Simulation summary

Task: estimate the r2SCAN, at 300 K with vibrations result for mullite-type PbAlO(BO$_{3}$).
Answer: cell volume per atom 11.7 A^3/atom
Experiment gives it a volume of 11.33 Å³/atom (diffraction).

Task: estimate the optB86b-vdW result for cubic Li$_{2}$Pd$_{3}$B (lithium palladium boride) [P4$_{3}$32].
Answer: longitudinal acoustic velocity (v$_{L}$) 4.77 km/s, transverse acoustic velocity 2.08 km/s and θ$_{D}$ 294 K
In the lab, it shows a Debye temperature of 230 K (polycrystal, calorimetric, normal-state specific heat below 3 K).

Q: What does HSE06 give for C15 LaRu2 [Fd-3m]?
A: The magnetic moment per atom is 0.58 μ_B/atom.

Q: What does PBEsol give for B2 YIr [Pm-3m]?
A: The magnetic moment per atom is 0.00 μ_B/atom.

Q: What does r2SCAN give for cubic YNiSb (yttrium nickel antimonide) [F-43m]?
A: The energy required to separate the solid into free neutral atoms is 4.76 eV/atom.

Task: estimate the r2SCAN result for Ni3Sn-type LaAl3 [P63/mmc].
Answer: cell volume per atom 22.4 A^3/atom

Q: What does r2SCAN+rVV10 with independent particles and r2SCAN+rVV10's gap give for cubic lithium iodide [Fm-3m] (r2SCAN+rVV10 optimized structure)?
A: The electronic dielectric constant is 4.19.
Experiment gives it an electronic permittivity of 3.89 (low temperature).

Task: estimate the r2SCAN+rVV10 result for klockmannite copper(II) selenide.
Answer: energy required to separate the solid into free neutral atoms 3.58 eV/atom
As measured, it has a cohesive energy of 603 kJ/mol (heats of formation).

Q: What does PET-OMat (a learned potential that was trained on PBE), at its own relaxed structure and not DFT's give for hexagonal tungsten carbide [P-6m2]?
A: The cell volume per atom is 10.6 A^3/atom.
As measured, it has a volume of 10.38 Å³/atom (diffraction).

Task: estimate the r2SCAN result for spinel zinc thiochromite [Fd-3m].
Answer: energy required to separate the solid into free neutral atoms 3.96 eV/atom

Q: What does optB86b-vdW give for orthorhombic lead bromide?
A: The cell volume per atom is 30.4 A^3/atom.
Measurements on it find a volume of 30.32 Å³/atom (diffraction).

Q: What does HSE06, corrected for spin-orbit coupling give for Ba3Ta2Se9 [P21/c]?
A: The calculated minimum direct band gap is 1.87 eV.
Measurements on it find a band gap of 1.6 eV (monoclinic Ba3TM2Se9 type, powder, 298 K, UV-vis diffuse reflectance).